DFT results

PBEsol run on ceria (CeO2), (001) plane strained biaxially by +2.25% (remark: without LO-TO splitting) finished: highest zone-center phonon frequency = 448 cm-1; vs lab value: unstrained CeO2 (cubic fluorite, Fm-3m): highest zone-centre phonon = 464 cm⁻¹ (ceramic, 300 K, Raman scattering)
PBEsol run on trigonal Al2PAs (P3m1), (11-20) plane strained biaxially by -1.2% (remark: without LO-TO splitting) finished: highest zone-center phonon frequency = 423 cm-1
PET-OMAD-S (machine-learned potential) run on cubic LiGaGe (F-43m) (remark: without LO-TO splitting) finished: highest zone-center phonon frequency = 312 cm-1
PBEsol+D3 run on rhombohedral AlBNAs (R3m) (remark: without LO-TO splitting) finished: highest zone-center phonon frequency = 877 cm-1